PBEsol gives Ca<sub>2</sub>H<sub>3</sub>PO<sub>6</sub> in P-62m, #189 a volume of 10.2 Å³ per atom.

r2SCAN gives NdS in Fm-3m (+2% biaxial strain in the (001) plane) (remark: doubtful: the cells may be in different spin or electronic states, so their differences needn't come from the stated change) a volume of 25.1 Å³ per atom. When unstrained NdS (Fm-3m) is measured, the volume is 23.16 Å³/atom (diffraction).

PBE+D4 gives wurtzite CuCl in P63mc (-1% uniaxial strain along [11-20]) a volume of 19.1 Å³ per atom. When unstrained CuCl (P63mc) is measured, the volume is 21.25 Å³/atom (diffraction).

MACE-MPA-0 (machine-learned potential) predicts that MoAg in Cmmm, #65 (-1.6% biaxial strain in the (001) plane) has a volume of 16.3 Å³ per atom.

PBEsol predicts that InGa5Sc2N8 in P-42m (-2% uniaxial strain along [001]) has a volume of 12.5 Å³ per atom.

PBE+U gives VIrO<sub>4</sub> in I4<sub>1</sub>md, #109 a volume of 10.7 Å³ per atom.

PBEsol gives Ba2YTaO6 in Fm-3m (at 2.5 GPa) a volume of 14.7 Å³ per atom.

PET-MAD-S 1.6 (machine-learned potential) predicts that Sc<sub>3</sub>CoC<sub>4</sub> in Immm, #71 (-1% biaxial strain in the (001) plane) has a volume of 10.9 Å³ per atom. Measurements on unstrained Sc3CoC4 (Immm) find a volume of 11.11 Å³/atom (293 K, diffraction).